DFT results

| crystal | space group | method | result | observed |
|---|---|---|---|---|
| YCdAsSe | R3m | vdW-DF-cx | calculated energy band gap 0.82 eV | - |
| GeZr₂O₆ | Cm | SevenNet-l3i5 (machine-learned potential) | min. optical phonon freq. at Γ (imag. as negative) 106.2 cm⁻¹ | - |
| spinel magnesium orthosilicate | - | PET-MAD-S 1.6 (machine-learned potential) | cell volume per atom 9.4 Å³ per atom | volume = 9.36 Å³/atom (diffraction) |
| EuGe2-type barium disilicide | - | DFT (LDA) | electronic density of states near the Fermi level (within about 0.4 eV) 0.355 states/eV per atom | - |